Calculated properties

formula, space group, system, functional, remark, result, expt.
Zn4SnSe4Te, #160, -, DFT (PBE), -, density 4.460 g/cm³; mean distance to the nearest neighbour 2.502 Å; lattice constant a 4.091 Å; lattice constant c 63.47 Å; mean distance from the Zn site to its 6 nearest neighbours 3.243 Å, -
SnGe2N4, #74, -, PET-OMAD-S (machine-learned potential), -, lowest optical phonon at the zone centre (negative if imaginary) 106.2 cm⁻¹, -
LaLuO3, P3m1, +1.6% biaxial strain in the (0001) plane, DFT (PBEsol), -, computed band gap 4.06 eV, "unstrained LaLuO3 (perovskite, Pnma): optical gap = 5.6 eV"
TlBr, F-43m, -, DFT (PBEsol), -, hole mass (harmonic mean over directions) 1.293 m_e, "TlBr (cubic, Pm-3m): hole mass = 0.7 m_e (polaron)"
ordered Sn0.5Si0.5O2, #4, -, revTPSS, -, computed smallest direct gap 3.252 eV, -
Sn2CGe, #160, -, rSCAN, doubtful: it includes the strain energy of another functional's geometry, formation energy 0.66 eV/atom, -
ordered Ta1.5Nb0.5O5, #25, +1% biaxial strain parallel to (100), DFT (PBE), -, volume 13.0 Å³/atom, -
NbSiC2, P3m1, -, DFT (PBEsol), -, density of states within about 0.2 eV of the Fermi level 0.384 states/eV per atom, -
YPb2NbO6, #123, -, r2SCAN meta-GGA, doubtful, mean electron effective mass 0.51 m_e, -
hcp strontium, #194, -, SevenNet-l3i5 (machine-learned potential), -, volume 55.0 Å³/atom, Sr (Fm-3m): volume = 56.32 Å³/atom (diffraction)
KNbO3, Pm-3m, -, LAK, -, volume 13.0 Å³/atom, KNbO3 (P4mm): volume = 12.98 Å³/atom (diffraction)
ordered Ga0.5Al0.5Sb, #8, +1.6% biaxial strain parallel to (001), PET-MAD-S 1.6 (machine-learned potential), -, "energy relative to the unstrained cell 4.187 meV/atom; mean in-plane stress, positive in tension 1.450 GPa", -